{"formula": "orthorhombic Cd₃F₂BrCl₃", "sg": "Fmm2", "xc": "optB88-vdW", "electron effective mass [mₑ]": 0.31}
{"formula": "hexagonal BN (boron nitride)", "sg": "P6̄m2", "case": "two-dimensional structure, layer count 2", "xc": "rev-vdW-DF2", "calculated direct gap Eg,dir [eV]": 4.514, "measured": "BN (hexagonal (h-BN), P63/mmc): smallest direct gap = 6.45 eV (film, doped, 300 K, photocurrent excitation spectroscopy)"}